DFT results

With r2SCAN, we obtain for aluminum replacing hafnium (AlHf) in hafnium disulphide (I-42d, no. 122) (25% Al substitution) a net spin moment of the cell of 1 μB and a largest spin moment on one atom of 0.297 μB.

Calculations on neutral interstitial hydrogen (H_i) in GeSb2S4 (R3m, no. 160) (calculated in a cell of 28 atoms) with optB88-vdW yield a calculated widest gap near the Fermi level of 0.282 eV and a calculated gap between filled and empty levels of 0.000 eV.

With PET-OMat-S (machine-learned potential), we obtain for Sc2FeCoRh2 (C2/m, no. 12) a volume of 15 Å³ per atom.

Calculations on Al2AsP(11-20) surface (P3m1, no. 156) (9.8 Å thick layer) with SevenNet-0+D3(BJ) (machine-learned potential) yield a surface energy of 0.9 J/m².

With HSE06@PBE, we obtain for CdZnSe2 (P3m1) a calculated smallest direct gap of 1.640 eV. In experiments on CdZnSe2 (alloy, F-43m), the band gap is 2.1 eV (experimental value quoted from Adachi's 2009 compilation).

With r2SCAN, we obtain for a neutral N vacancy in InAlNSb (P3m1) (36-atom cell, from the pure elements) a formation energy of 0.6 eV.

With PBEsol, we obtain for ZrTi5N6(100) surface (C2/m, no. 12) (19.2 Å thick layer) a mean distance to the nearest neighbour of 2.082 Å, a distance between the film's outermost nuclei of 17.31 Å and a shortest distance between two atoms of 2.025 Å.

Calculations on TiNbMo2 (Imm2) with PET-OMAD-S (machine-learned potential) yield a bulk modulus of 183 GPa.